DFT results

MoNiAl$_2$ (P4mm, no. 99) / PET-OMat-S (machine-learned potential) (remark: without LO-TO splitting) / maximum zone-center phonon frequency (no LO-TO splitting): 299 cm^-1
InGa$_3$P$_2$Bi$_2$ (P-4m2, no. 115) / DFT (PBEsol) (remark: without LO-TO splitting) / maximum zone-center phonon frequency (no LO-TO splitting): 303 cm^-1
γ′-Ni3Al (Pm-3m) / DFT-LDA (remark: without LO-TO splitting) / maximum zone-center phonon frequency (no LO-TO splitting): 354 cm^-1
tetragonal Ru$_2$Ge$_3$ / PET-MAD-S 1.6 (machine-learned potential) (remark: without LO-TO splitting) / maximum zone-center phonon frequency (no LO-TO splitting): 315 cm^-1
CaSnO3 (R-3), -1% uniaxial strain along [11-20] / DFT (PBEsol) (remark: without LO-TO splitting) / maximum zone-center phonon frequency (no LO-TO splitting): 604 cm^-1
Pb$_4$Cd$_2$S$_3$Se$_3$ (C2/m, no. 12), +2.25% uniaxial strain along [010], other dimensions held / r2SCAN meta-GGA (remark: without LO-TO splitting) / maximum zone-center phonon frequency (no LO-TO splitting): 203 cm^-1
rhombohedral LaFeO3 (R-3c), -1.2% biaxial strain in the (0001) plane / DFT (PBEsol) (remark: doubtful; without LO-TO splitting) / maximum zone-center phonon frequency (no LO-TO splitting): 613 cm^-1; vs expt.: LaFeO3 (Pnma): highest zone-centre phonon 642 cm⁻¹ (at 80 K, by Raman scattering, on a powder)
SrCaAu$_2$Ga$_2$ (P-3m1, no. 164), +1.5% uniaxial strain along [1-100] / HSE06 hybrid DFT (remark: without LO-TO splitting) / maximum zone-center phonon frequency (no LO-TO splitting): 207 cm^-1
hexagonal diamond Sn (P63/mmc), -1% biaxial strain in the (0001) plane / vdW-DF2 (remark: without LO-TO splitting) / maximum zone-center phonon frequency (no LO-TO splitting): 166 cm^-1; vs expt.: Sn (β-Sn, I41/amd): highest zone-centre phonon 126.6 cm⁻¹ (Γ5 mode, zero-pressure value of fit to pressure data, Raman spectroscopy)
Ga$_3$Al$_2$N$_4$P (Cm, no. 8) / PET-OMat-S (machine-learned potential) (remark: without LO-TO splitting) / maximum zone-center phonon frequency (no LO-TO splitting): 658 cm^-1
GePb$_2$Te$_3$ (P-3m1, no. 164) / PET-OMAD-S (machine-learned potential) (remark: without LO-TO splitting) / maximum zone-center phonon frequency (no LO-TO splitting): 138 cm^-1
NaSrAlF$_6$ (P312, no. 149) / DFT (PBEsol) (remark: doubtful: two programs disagree under PBEsol; without LO-TO splitting) / maximum zone-center phonon frequency (no LO-TO splitting): 549 cm^-1
SrPd2In (P63/mmc), +0.5% uniaxial strain along [11-20] / DFT (PBEsol) (remark: without LO-TO splitting) / maximum zone-center phonon frequency (no LO-TO splitting): 190 cm^-1
GaSc3InN5 (Imm2) / r2SCAN meta-GGA (remark: without LO-TO splitting) / maximum zone-center phonon frequency (no LO-TO splitting): 661 cm^-1
Ag$_5$Sn (R32, no. 155) / HSE06 hybrid DFT (remark: without LO-TO splitting) / maximum zone-center phonon frequency (no LO-TO splitting): 153 cm^-1
Pb2CdI6 (P-31m) / CHGNet 0.3.0+D3(BJ) (machine-learned potential) (remark: without LO-TO splitting) / maximum zone-center phonon frequency (no LO-TO splitting): 96 cm^-1